Computed values

DFT-PBE gives the (11-20) In3As2Sb surface in P3m1 (4.4 Å thick) an EA of 3.40 eV.

RPBE predicts that the (110) ZrSSe surface in Imma (8.0 Å thick) has an EA of 4.91 eV.

As measured, In2O3 (Ia-3) has an electron affinity of 4.5 eV. DFT-PBE gives the (0001) corundum-type In2O3 surface in R-3c (4.9 Å thick) an EA of 4.42 eV.

DFT-PBE predicts that an isolated sheet of MnCl3 in P3_212 (2-layer-thick film) (remark: not the ground state) has an EA of 6.16 eV.

DFT-PBE predicts that the (110) cubic BAs surface (15.2 Å thick) has an EA of 4.72 eV.

r2SCAN+D3(BJ) predicts that an isolated sheet of Mo2SSe3 in P2/m (2-layer-thick film) has an EA of 3.93 eV.

DFT (LDA) predicts that a (101)-oriented film of GeO2 (≈7 Å thick, O → Se substitution at the outermost O sites) has an EA of 4.79 eV.

As measured, the (100) surface of Ga2O3 (C2/m) has an electron affinity of 4 eV (single crystal, (100) face, photoemission spectroscopy). HSE06@PBE predicts that the (100) beta-Ga2O3 surface (17.9 Å thick) has an EA of 4.43 eV.

When BN (cubic, F-43m) is measured, the electron affinity is -0.3 eV. DFT (LDA) gives an isolated sheet of rhombohedral BN (2-layer-thick film) (remark: doubtful) an EA of 1.67 eV.

DFT-PBEsol predicts that a (001)-oriented film of SnGeO4 (thickness ≈ 8 Å, indexed as {101} in the underlying tetragonal cell, Se substituted for the outermost O) has an EA of 5.29 eV.

DFT-HSE06 predicts that the (010) Li2AgCl3 surface in Immm (13.1 Å thick) has an EA of 2.20 eV.

Measurements on TiO2 (phase not stated) find an electron affinity of 4 eV. vdW-DF-cx gives a (100)-oriented surface of TiO2(B) (5.9 Å thick) an EA of 4.70 eV.

DFT-r2SCAN gives an isolated sheet of SnGeS2Se2 an EA of 5.66 eV.

DFT-PBEsol gives the (11-20) Sr2OS surface in R-3m (7.8 Å thick) an EA of 1.89 eV.

PBE+D3(BJ) predicts that a (100)-oriented film of BaHCl (≈9 Å thick, Ba → Pb substitution at the outermost Ba sites) has an EA of 2.79 eV.

HSE06@PBE gives a (110)-oriented film of MgO (around 7 Å in thickness) an EA of 2.43 eV.

DFT-r2SCAN predicts that a neutral Se vacancy (site 2 of 3) in a sheet of Sb2Se3 (30-atom cell) has an EA of 4.34 eV.

r2SCAN+D3(BJ)-ATM predicts that the (001) GeSiN2O surface in P2_1 (4.8 Å thick) has an EA of 3.77 eV.

DFT-PBEsol gives the (11-20) SnSi5 surface in P3m1 (hydrogen-terminated film, 5.9 Å thick) an EA of 3.43 eV.

HSE06@PBE gives an isolated sheet of BiSbTe3 in R3m (3-layer-thick film) (remark: doubtful) an EA of 4.16 eV.

HSE06@PBE predicts that the (11-20) surface of Zr2N2S in P63/mmc (7.1 Å film) has an EA of 3.53 eV.

DFT-PBE predicts that the (001) surface of YSc4N5 in I4/m (6.9 Å film) has an EA of 3.14 eV.

DFT-r2SCAN predicts that a neutral selenium-on-gallium antisite (site 4 of 4) in a sheet of Ga4Se3S (supercell of 32 atoms) (remark: doubtful) has an EA of 5.32 eV.

revPBE gives the (010) β-Ag2Te surface in P2_1/c (4.4 Å thick) an EA of 3.53 eV.

PBEsol+D3 predicts that the (001) Li4NF surface in I4_1/a (7.4 Å thick) has an EA of 0.90 eV.

SCAN predicts that the (001) surface of rock-salt CsCl in Fm-3m (13.8 Å film) has an EA of 0.72 eV.

In the lab, GeS (Pnma) shows an electron affinity of 4.11 eV (photoemission ionisation energy minus band gap). DFT-HSE06 gives the (11-20) GeS surface in R3m (22.6 Å thick) an EA of 3.93 eV.

optB88-vdW predicts that the (010) surface of La2YScO6 in Cm (5.6 Å film) has an EA of 0.87 eV.

DFT-PBEsol predicts that a (001)-oriented film of SiO2 (≈9 Å thick, O → Se substitution at the outermost O sites) has an EA of 4.12 eV.

rev-vdW-DF2 gives a sheet of Bi2Te2Se in R-3m (1 layer) an EA of 4.66 eV.

DFT-PBE gives the (100) surface of Al3NAs2 in I-4m2 (7.5 Å film) an EA of 4.22 eV.

vdW-DF-cx predicts that the (010) Cs2KRbS6 surface in Cm (7.6 Å thick) has an EA of 2.28 eV.